First-principles data

Ba2SnTiO6 in Amm2 by GW (G0W0 from PBE) -> calculated smallest direct gap 4.178 eV
NaLuS2 in R-3m, +1.5% uniaxial strain along [1-100] by GGA-PBEsol -> volume per atom 21.3 Å³/atom; vs observed: unstrained NaLuS2 (R-3m): volume = 21.49 Å³/atom (293 K, diffraction)
LiGaO2 in P3m1 by r²SCAN (remark: doubtful: it includes the strain energy of another functional's geometry) -> ΔH_f -2.05 eV atom⁻¹
Ni2AsSb in P-6m2 by GGA-PBEsol -> unit-cell parameter a 3.762 angstrom, unit cell dimension c 5.023 angstrom, ρ 8.473 g/cm³, average distance from each atom to its closest neighbor 2.455 angstrom, shortest As–X distance (X in the first shell) 2.481 angstrom, maximum first-shell bond length around arsenic 2.481 angstrom
CdMg3S3Te in P3m1, (0001) plane strained biaxially by -1% by GLLB-SC -> CBM effective mass 0.28 m₀
delafossite CuInO2 in R-3m by GGA-PBEsol -> volume per atom 13.6 Å³/atom; vs observed: volume = 13.60 Å³/atom (diffraction)
CdHgTe2 in P3m1 by MACE-MPA-0+D3(BJ) (machine-learned potential) (remark: without LO-TO splitting) -> highest-frequency Γ mode without LO–TO splitting 137 cm-1
InAl5Sb6 in C222 by HSE06@PBE -> calculated smallest direct gap 1.760 eV
Na2SeO in P-6m2, at 2.5 GPa by HSE06@PBE -> calculated band-gap energy 1.29 eV
Mg3CdF8 in Cmmm, +1.5% [100] uniaxial strain by GGA-PBEsol -> maximum first-shell bond length around magnesium 2.051 angstrom, average strain perpendicular to the loading direction -0.293 %
high-temperature lanthanum orthoborate, +2% [001] uniaxial strain by PBE+D3 -> harmonic mean of the directional hole effective masses 1.432 m₀, energy relative to the unstrained structure 1.106 meV/atom, tension-positive uniaxial stress 1.345 GPa
W2VCrN4 in Pmm2, +2% [100] uniaxial strain by PW91 -> near-Fermi-level density of states (DOS, window half-width ≈ 0.4 eV) 0.556 states/eV per atom
ScVCl6 in P-31m by vdW-DF-cx -> calculated band-gap energy 0.00 eV
Sc3AlO6 in R3 by GGA-PBE (remark: without LO-TO splitting) -> highest-frequency Γ mode without LO–TO splitting 645 cm-1
Li3PS2Se2 in Fmm2, uniaxial strain ∥ [001]: -4.5%, transverse dimensions constant by GGA-PBEsol -> harmonic mean of the directional hole effective masses 0.901 m₀
V4AlTe8 in F-43m by GGA-PBE -> magnetic moment per atom 0.52 Bohr magnetons per atom
Co2PtNi5 in P4/mmm by EAM (force field) -> lowest optical-branch frequency at the BZ center (negative for an imaginary mode) 112.8 cm-1
pyrite-type tin(IV) oxide in Pa-3 by GGA-PBE -> lowest optical-branch frequency at the BZ center (negative for an imaginary mode) 99.65 cm-1
NbMo3Se8 in P-6m2 by rev-vdW-DF2 -> near-Fermi-level density of states (DOS, window half-width ≈ 0.4 eV) 0.221 states/eV per atom
Ta2O5 in Pmm2, +2.4% biaxial strain in the (001) plane by PBE0@PBE -> calculated band-gap energy 4.36 eV; vs observed: Ta2O5 (phase not stated): band gap = 4.0 eV (n-type)
inverse perovskite Ba3PbO, (001) plane strained biaxially by -0.8% by r²SCAN+D3(BJ) -> calculated band-gap energy 0.00 eV
Na3AgS2 in Ibam by GGA-PBEsol -> volume per atom 22.8 Å³/atom; vs observed: volume = 23.06 Å³/atom (diffraction)
AlSb in F-43m by PET-MAD-S 1.6 (machine-learned potential) -> volume per atom 29.6 Å³/atom; vs observed: volume = 28.86 Å³/atom (diffraction)
LaNd3Zr4O14 in R-3m, (11-20) plane strained biaxially by -3% by CHGNet 0.3.0 (machine-learned potential) -> volume per atom 13.9 Å³/atom